GGA-PBEsol predicts that Br5Cs2IZr [I4mm, No. 107] ((100) biaxial strain, ε = +1.6%) has a calculated direct gap Eg,dir of 2.291 eV.

GGA-PBEsol gives Cs3RbAu2P2 [Pm] (-3% biaxial strain in the (001) plane) a softest optical mode frequency at q = 0 (negative if unstable) of 40.53 cm-1.

r²SCAN predicts that As4Rh4SSe3 [Cm, No. 8] has a volume per atom of 17.9 Å³/atom.

HSE03 predicts that F6FrPt [R-3m, No. 166] ((0001) biaxial strain, ε = +1%) (remark: doubtful: the run may have ended in a false, metastable or unconverged electronic or spin state) has a softest optical mode frequency at q = 0 (negative if unstable) of -517.7 cm-1.

optB88-vdW gives Cu2LiY3 [P4/mmm, No. 123] a ΔEf of -0.17 eV atom⁻¹.

HSE predicts that Y2Zr2Ag [I4/mmm] has a volume per atom of 25.3 Å³/atom.

CAM-B3LYP predicts that V2MoO8 [Cmm2] (-2% uniaxial strain along [001]) has a calculated band gap of 5.07 eV.

LDA (VWN) gives B20 GeRu [P2_13, No. 198] (under uniaxial strain of -2% in the [001] direction) (remark: doubtful: the gap is so narrow that the bands may be crossed or inverted) a calculated band gap of 0.03 eV. When unstrained GeRu (B20 cubic, P213) is measured, the band gap is 0.15 eV (ceramic, electrical resistivity).

r²SCAN gives O6SiSnZn2 [R3, No. 146] ((11-20) biaxial strain, ε = +1.2%) a strain energy of 3.303 meV atom⁻¹ and an average in-plane stress (σxx + σyy)/2 (tensile > 0) of 4.428 GPa.

AM05 predicts that Mn2CoSn [F-43m] (-1% biaxial strain in the (111) plane) (remark: doubtful: the run may have ended in a false, metastable or unconverged electronic or spin state) has a spin polarization P close to the Fermi level of -59.34 % and a largest local magnetic moment (spin contribution) of 3.216 μ_B.

r²SCAN predicts that MgTe [P4_2/mnm, No. 136] (at a pressure of 1 GPa) has a volumetric change of -2.885 %.

optB86b-vdW predicts that AsCa2Cu2Sb [P-6m2, No. 187] (+2.4% (10-10) biaxial strain, out-of-plane dimension fixed) has an electronic density of states near the Fermi level (within about 0.2 eV) of 0.176 states/eV per atom.

GGA-PBEsol predicts that BeO2 [Pa-3, No. 205] has a softest optical mode frequency at q = 0 (negative if unstable) of 375.0 cm-1, an orientationally averaged electronic relative permittivity εr,∞ of 3.839, a long-wavelength refractive index n∞ averaged over polarisation directions of 1.959 and an optical birefringence (extraordinary minus ordinary) of 0.000.

HSE gives AsBGaSb [Pmm2, No. 25] (remark: doubtful: it includes the strain energy of another functional's geometry) a ΔEf of 0.10 eV atom⁻¹.

GGA-PBEsol gives Al4CoSc3 [Im-3m, No. 229] a calculated band gap of 0.00 eV.

optB88-vdW predicts that ordered Hf1.5Ti0.5Rh [P4mm, No. 99] has an electronic density of states near the Fermi level (within about 0.2 eV) of 0.705 states/eV per atom.

r²SCAN gives BaCdLi2Sb2 [C2/m, No. 12] (remark: doubtful: the gap is so narrow that the bands may be inverted) a hole effective mass (harmonic mean over directions) of 0.279 mₑ.

GGA-PBEsol predicts that Sc3NiZn2 [P4/mmm] has a C33 of 121.5 GPa, a C44 of 59.01 GPa, a direction-averaged ωp of 4.453 eV, an unscreened plasma energy in the basal plane of 4.617 eV, an intraband plasma energy for polarisation parallel to the c axis of 4.106 eV and a direction-averaged resistivity scaling figure of merit (ρ0λ) of 10.60 10⁻¹⁶ Ω m².

r2SCAN+rVV10 predicts that YSc2In3N6 [P-3m1] has a hole effective mass (harmonic mean over directions) of 0.437 mₑ.

HISS gives BaFScSi [P4/nmm, No. 129] ((100) biaxial strain, ε = +0.75%) (remark: doubtful: the k-points may have missed a band edge, or a crossing of bands) a calculated direct gap Eg,dir of 1.663 eV.

HSE predicts that IrIn6 [P4/mmm] (at 4 GPa) has a calculated band gap of 0.00 eV.

PET-MAD-S 1.6 (machine-learned potential) gives AsGa4N2P [Pmm2, No. 25] a ΔEf of -0.28 eV atom⁻¹.

RPA@r2SCAN gives Co2GeS4 [I-42m, No. 121] a ΔEf of -0.47 eV atom⁻¹.

GGA-PBEsol gives La2S2Se [Immm] a volume per atom of 32.2 Å³/atom.